Calculated properties

Ti2PtAgAl2 (space group P-6m2), (11-20) surface, 8.8 Å film / HSE / calculated band-gap energy: 0.00 eV
tetragonal zirconium monotelluride (ZrTe) (space group P4/nmm, tetragonal), 2D sheet, 2-layer / HSE06+D3(BJ) / calculated band-gap energy: 0.00 eV
monoclinic ScSb<sub>3</sub>Se<sub>4</sub>Te<sub>2</sub> (space group Pm, monoclinic) / HSE06+D3 / calculated band-gap energy: 1.03 eV
cubic Sc<sub>6</sub>Sn<sub>2</sub>N(111) surface (space group Fm-3m, cubic), slab thickness = 15.4 Å / HSE / calculated band-gap energy: 0.00 eV
orthorhombic germanium oxide (GeO<sub>2</sub>) (space group Pnma, orthorhombic), (100) slab, slab thickness = 9.7 Å / HSE / calculated band-gap energy: 4.59 eV; vs measured: bulk GeO2 (rutile, P42/mnm): band gap 4.68 eV (10 K, optical absorption)
rhombohedral PtBi<sub>2</sub>Se (space group R-3m, rhombohedral) / HISS / calculated band-gap energy: 0.00 eV
tetragonal NpS<sub>2</sub>(001) surface (space group P4/nmm, tetragonal), slab thickness = 22.4 Å / HISS / calculated band-gap energy: 0.00 eV
monoclinic Pd<sub>2</sub>AuSn<sub>4</sub> (space group C2/m, monoclinic) / HSE / calculated band-gap energy: 0.00 eV
rhombohedral YZrP<sub>2</sub>(10-10) surface (space group R-3m, rhombohedral), slab thickness = 6.6 Å / HSE / calculated band-gap energy: 0.00 eV
orthorhombic CdZn<sub>2</sub>O<sub>3</sub> (space group Cmc2<sub>1</sub>, orthorhombic) / GW (G₀W₀@r2SCAN) / calculated band-gap energy: 1.45 eV
WIr2Al8 (space group Immm), (001) surface, 5.5 Å film / HSEsol+SOC / calculated band-gap energy: 0.00 eV
rhombohedral BaPtZnIn(11-20) surface (space group R3m, rhombohedral), slab thickness = 6.7 Å / HISS+SOC / calculated band-gap energy: 0.00 eV